According to DFT-HSE06, Y2GaGe (Amm2) has a density of states N(E) averaged over approximately E$_{F}$ ± 0.2 eV of 0.530 states/eV per atom and a mean Fermi velocity ⟨v$_{F}$⟩ of 4.117 10⁵ m/s.
According to DFT-PBEsol, rhombohedral nickel(III) fluoride (NiF$_{3}$) (R$\bar{3}$c, rhombohedral) (same cell size and shape as PdF$_{3}$) (remark: doubtful) has a spin polarisation near the Fermi level of -43.60 %.
According to MS2, orthorhombic CdSiSr$_{2}$ (Amm2, orthorhombic) has a heat of formation of -0.28 eV atom⁻¹.
At the DFT-r2SCAN level, monoclinic BOTi$_{4}$ (P2/m, monoclinic) shows a cell volume per atom of 13.1 Å³/atom.
At the DFT-PBEsol level, PtNi2Al (I-4m2) shows a cell volume per atom of 12.3 Å³/atom.
According to MACE-MPA-0 (machine-learned potential), hexagonal Br$_{2}$GaI (P6$_{3}$/mmc, hexagonal) (remark: doubtful: it relaxed to a cell whose proportions differ from the given one's by over 8%; without LO-TO splitting) has an ω$_{max}$(Γ) of 215 cm-1.
At the PET-MAD-S 1.6 (machine-learned potential) level, YMgLaAg (F-43m) shows a heat of formation of -0.18 eV atom⁻¹.
According to DFT-PBEsol, tetragonal Al$_{6}$As$_{7}$Ga (I$\bar{4}$m2, tetragonal) (remark: doubtful) has a CBM effective mass of 0.32 mₑ.
At the PET-OMat-S (machine-learned potential) level, trigonal ordered Cd$_{0.75}$Zn$_{0.25}$S$_{0.75}$Te$_{0.25}$ (P3m1, trigonal) (+3% equibiaxial strain in (0001)) shows a cell volume per atom of 27.9 Å³/atom.
At the DFT-r2SCAN level, tetragonal ordered In$_{2}$P$_{0.5}$Sb$_{0.5}$Bi (P$\bar{4}$m2, tetragonal) shows a heat of formation of -0.14 eV atom⁻¹.
According to GFN1-xTB (tight binding), monoclinic Mo$_{3}$S$_{5}$Te (Cm, monoclinic) (remark: doubtful: it relaxed to a cell whose proportions differ from the given one's by over 8%) has a cell volume per atom of 18.3 Å³/atom.
According to r2SCAN+rVV10, orthorhombic Cu$_{2}$Pt (Cmcm, orthorhombic) has a density of states N(E) averaged over approximately E$_{F}$ ± 0.2 eV of 0.333 states/eV per atom.
At the DFT-PBEsol level, tetragonal BrF$_{4}$Li (I$\bar{4}$, tetragonal) shows a ⟨ε$_{∞}$⟩ of 2.244, a mean long-wavelength refractive index of 1.498 and a birefringence (n$_{e}$ − n$_{o}$) of -0.259.
At the r2SCAN+rVV10 level, rhombohedral Pb$_{3}$Se$_{5}$Zn$_{2}$ (R3m, rhombohedral) ((0001) biaxial strain, ε$_{∥}$ = +2%, ε$_{⊥}$ = 0) shows a lowest zone-center optical phonon frequency (negative if imaginary) of 20.61 cm-1.
According to SevenNet-l3i5 (machine-learned potential), cubic OsTiTl$_{2}$ (F$\bar{4}$3m, cubic) has a lowest zone-center optical phonon frequency (negative if imaginary) of -44.49 cm-1.
According to DFT-r2SCAN, orthorhombic cadmium selenate (CdSeO$_{4}$) (Pmn2$_{1}$, orthorhombic) (same cell size and shape as MgSeO$_{4}$) has a calculated E$_{g}$ (direct) of 3.069 eV.
According to DFT-HSE06, rhombohedral ordered In$_{0.2}$Ga$_{0.6}$Al$_{0.2}$P (R3m, rhombohedral) has a calculated E$_{g}$ (direct) of 2.014 eV.
According to DFT-PBEsol, tetragonal GeN$_{4}$Y$_{2}$Zn (I$\bar{4}$, tetragonal) has a C$_{13}$ of 125.9 GPa, a C$_{33}$ of 136.0 GPa, a C$_{44}$ of 66.60 GPa, a Poisson's ratio from the Hill-averaged bulk and shear moduli of 0.385, a speed of sound (longitudinal, polycrystalline) of 5.780 km/s and a polycrystalline shear wave velocity of 2.499 km/s.
According to DFT (LDA), YTiInAl (P4mm) (remark: not the ground state) has a density of states N(E) averaged over approximately E$_{F}$ ± 0.2 eV of 0.961 states/eV per atom, a mean Fermi velocity ⟨v$_{F}$⟩ of 2.338 10⁵ m/s, a spin polarisation near the Fermi level of -0.66 % and a largest on-site spin moment of 0.301 μ_B.
At the DFT (LDA) level, rhombohedral Bi$_{2}$Ge$_{3}$SeTe$_{5}$ (R3m, rhombohedral) shows a cell volume per atom of 28.1 Å³/atom.
According to SOGGA, orthorhombic FeSSe (Pmn2$_{1}$, orthorhombic) has a CBM effective mass of 1.37 mₑ.
At the DFT-HSE06 level, orthorhombic MoN$_{6}$Ta$_{5}$ (Imm2, orthorhombic) (remark: doubtful: it includes the strain energy of another functional's geometry) shows a heat of formation of -1.14 eV atom⁻¹.
When SnS2 (P-3m1) is measured, the thermal conductivity is 3.45 W/(m K) (nanostructure, 16 nm, in the basal plane, 295 K, microfabricated thermoelectric measurement platform). At the r2SCAN+D3(BJ) level, 4H-tin(IV) sulfide (P = 2 GPa) shows a lowest zone-center optical phonon frequency (negative if imaginary) of 36.32 cm-1, an average κ$_{L}$ at 300 K of 12.34 W m⁻¹ K⁻¹, a lattice contribution to the thermal conductivity normal to the c axis at 300 K of 16.48 W m⁻¹ K⁻¹, a κ$_{L}$,c(300 K) of 4.042 W m⁻¹ K⁻¹ and an isotropic average of the lattice thermal conductivity tensor at 300 K in the absence of isotopic disorder of 12.69 W m⁻¹ K⁻¹.
Experimentally, WS2 (R3m) has a smallest direct gap of 2.06 eV (3R, 77 K, A exciton transition energy, exciton binding not added). At the r2SCAN+rVV10 level, 3R-WS2 (R3m) shows a calculated E$_{g}$ (direct) of 1.972 eV.